Calculated properties

formula  space group  case  method  remark  volume [Å³/atom]  experiment
Au2Ag3  R-3m  -  DFT (r2SCAN)  -  17.4  -
BaIrPb  P4/nmm  -  DFT-PBEsol  -  28.4  -
Ni5Ag3In4  P3m1  +3% uniaxial strain along [11-20]  DFT-PBEsol  -  15.2  -
Zr2WTi2C5  R-3m  R-3m order with 0% unlike pairs  DFT-PBEsol  -  11.0  -
Zn3As2 (zinc arsenide)  P-3m1  -  DFT (r2SCAN)  -  18.3  Zn3As2 (Pn-3m): volume = 19.61 Å³/atom (diffraction)
CoZn  Pmmn  -  hybrid DFT (HSE06)  doubtful: it relaxed to a cell whose proportions differ from the given one's by over 8%  13.2  -
CoPt4  I4/mmm  +1.6% biaxial strain in the (001) plane  MACE-MPA-0 (machine-learned potential)  -  15.0  -
HfPd2In  P4/mmm  -1.5% uniaxial strain along [100]  PET-OMat-S (machine-learned potential)  -  18.5  -
K2NiF4-type Ca2GeO4  I4/mmm  +0.5% uniaxial strain along [110]  mBEEF  -  11.9  unstrained Ca2GeO4 (Pnma): volume = 14.46 Å³/atom (295 K, diffraction)
Sr3Mg2Ag2Sb4  P-3m1  -  PET-MAD-S 1.6 (machine-learned potential)  -  29.4  -
C7H8Se  P2_1  at 0.5 GPa  r2SCAN+D3(BJ)+SOC  -  10.1  -
CdHg3Mg4S2Se6  Cm  +2% uniaxial strain along [010]  PET-MAD-S 1.6 (machine-learned potential)  -  27.2  -
Zr3GaN  Cmcm  -1% uniaxial strain along [001]  PET-OMAD-S (machine-learned potential)  -  16.6  -
Na2SrSe2  P-3m1  -  DFT (r2SCAN)  -  27.8  -
C4H21NO6  P21/m  at 2 GPa  r2SCAN+D4  -  6.9  C4H21NO6 (P21/m) at ambient pressure: volume = 8.44 Å³/atom (190 K, diffraction)
Na2ZnTiTe4  I-4  -  DFT-PBEsol  -  34.0  -
SrCaIr2O6  C2/m  -  hybrid DFT (HSE06)  -  11.7  -
CrRh6Au  P4/mmm  -  DFT-PBEsol  -  13.6  -
CaIn2CdCl6  R3  -  PET-OMAD-S (machine-learned potential)  -  27.9  -
RePd5  Cmmm  +1.2% biaxial strain in the (001) plane  hybrid DFT (HSE06)  -  14.8  -
Cu2ZnTiS2Se2  Fmm2  -  CAM-B3LYP  -  21.0  -
Cu2O (cuprous oxide)  Imma  +1% biaxial strain in the (010) plane  PET-MAD-S 1.6 (machine-learned potential)  doubtful: it relaxed to a cell whose proportions differ from the given one's by over 8%  13.3  unstrained Cu2O (Pn-3m): volume = 12.96 Å³/atom (diffraction)
AlB2-type TaB2  P6/mmm  -  rMS-RPBEl  -  9.2  volume = 8.93 Å³/atom (diffraction)
LiCoC4O4  P-43m  at 4 GPa  DFT (r2SCAN)  -  15.7  -